Simulation summary

We ran DFT-PBEsol on orthorhombic Li₄CuNCl₂(100) (Immm) (3.6 Å thick layer) and found that its theoretical smallest direct gap is 1.623 eV. When bulk InP (F-43m) is measured, the band gap is 1.34 eV (298 K). When tetragonal indium monophosphide(001) (P4₂/mnm) (14.6 Å thick layer) is calculated with DFT-HSE06, the theoretical smallest direct gap is 1.469 eV. When the (001) surface of CaBi2O4 (C2/m) (18.3 Å film) is calculated with DFT-r2SCAN, the theoretical smallest direct gap is 2.483 eV. We ran HSE06+D3 on a 2D sheet of monoclinic Sb₂STe₂ (P2/m) (layer count 1) and found that its theoretical smallest direct gap is 1.087 eV. When the (11-20) surface of MgBeZn2Te4 (P3m1) (4.2 Å film) is calculated with DFT-r2SCAN, the theoretical smallest direct gap is 3.379 eV. We ran r2SCAN+rVV10 on orthorhombic CdSn₂S₃ (Imm2) and found that its theoretical smallest direct gap is 1.092 eV. When the (100) surface of Pb3O4 (Pbam) (17.0 Å film) is calculated with HISS, the theoretical smallest direct gap is 3.012 eV. We ran DFT-HSE06 on rhombohedral PbSnTe₂(112̄0) (R3̄m) (11.2 Å thick layer) and found that its theoretical smallest direct gap is 0.454 eV. When tetragonal Ra₂GeO₄(001) (I4/mmm) (6.7 Å thick layer) is calculated with r2SCAN-L, the theoretical smallest direct gap is 1.948 eV. We ran HSE12s on tetragonal SrCaSb (I4/mmm) and found that its theoretical smallest direct gap is 0.678 eV. Measurements on Mg2GeO4 (spinel, Fd-3m) find an optical gap of 5.1 eV (film, spectroscopic ellipsometry). When orthorhombic magnesium orthogermanate(001) (Fddd) (10.8 Å thick layer) is calculated with HISS, the theoretical smallest direct gap is 5.618 eV. When orthorhombic Al₂BAs₃(010) (Imm2) (5.7 Å thick layer) is calculated with DFT-HSE06, the theoretical smallest direct gap is 1.037 eV. When trigonal In₃AlN₃P(112̄0) (P3m1) (7.1 Å thick layer) is calculated with DFT-PBEsol, the theoretical smallest direct gap is 0.540 eV. In experiments on bulk ZrSe2 (P-3m1), the smallest direct gap is 1.61 eV. We ran DFT (LDA) on a sheet of ZrSe2 (P-6m2) (3 layers) (remark: doubtful: the gap is so narrow that the bands may be crossed or inverted) and found that its theoretical smallest direct gap is 0.935 eV. When tetragonal ordered Cs₀.₅Rb₀.₅BrF(100) (I4mm) (4.2 Å thick layer) is calculated with r2SCAN+D3(BJ), the theoretical smallest direct gap is 2.769 eV. When a (010)-oriented film of Bi₅Sb₇ (t_film ≈ 13 Å, surface ∥ parent {11-20}_hex) is calculated with DFT-r2SCAN, the theoretical smallest direct gap is 0.497 eV. We ran HISS+SOC on monoclinic RbTlO(110) (C2/m) (10.6 Å thick layer) and found that its theoretical smallest direct gap is 2.640 eV. We ran DFT-HSE06 on cryolite-type sodium hexafluoroscandate and found that its theoretical smallest direct gap is 9.173 eV. When monoclinic InSbSTe₂ (Pm) is calculated with r2SCAN+D3(BJ), the theoretical smallest direct gap is 0.674 eV. When a 2D sheet of monoclinic PbSnS₂ (P2₁/c) (layer count 1) is calculated with HISS, the theoretical smallest direct gap is 2.592 eV. We ran DFT-HSE06 on hexagonal Zn₃SeTe₂ (P6₃mc) and found that its theoretical smallest direct gap is 1.554 eV. We ran DFT (LDA) on the (010) surface of OsTe2 (Pnnm) (6.4 Å film) (remark: doubtful: the gap is so narrow that the bands may be crossed or inverted) and found that its theoretical smallest direct gap is 0.106 eV. When tetragonal ordered Sc₀.₅In₀.₂₅Al₀.₂₅N (P4mm) is calculated with HISS, the theoretical smallest direct gap is 2.072 eV. We ran HSE03 on monoclinic dimagnesium tricarbide(010) (C2/m) (11.6 Å thick layer) and found that its theoretical smallest direct gap is 2.413 eV. When a (110)-oriented film of lead hexafluorozirconate (thickness ~9 Å, H replacing the outermost F atoms) is calculated with HSE03, the theoretical smallest direct gap is 3.913 eV. We ran HISS+SOC on rhombohedral SrCa₈Bi₆(101̄1) (R3̄) (14.8 Å thick layer) and found that its theoretical smallest direct gap is 0.786 eV. When monoclinic BiGaSe₃(001) (P2₁/m) (20.0 Å thick layer) is calculated with DFT-HSE06, the theoretical smallest direct gap is 1.171 eV. When orthorhombic AgIn₂SbTe₂(010) (Cmc2₁) (11.8 Å thick layer) is calculated with HISS, the theoretical smallest direct gap is 1.487 eV. When a 2D sheet of monoclinic ordered Hf₀.₆Zr₀.₄Se₂ (C2/m) (layer count 1) is calculated with vdW-DF3-opt1, the theoretical smallest direct gap is 0.523 eV. We ran HSEsol+SOC on a sheet of Bi2Sb4STe8 (Cm) (2 layers) and found that its theoretical smallest direct gap is 0.238 eV. We ran DFT-HSE06 on rhombohedral ordered Ga₀.₄Al₀.₆As₀.₄Sb₀.₆(112̄0) (R3m) (4.2 Å thick layer) and found that its theoretical smallest direct gap is 2.182 eV. When orthorhombic B₂NP(100) (Pmn2₁) (7.2 Å thick layer) is calculated with DFT-r2SCAN, the theoretical smallest direct gap is 2.318 eV.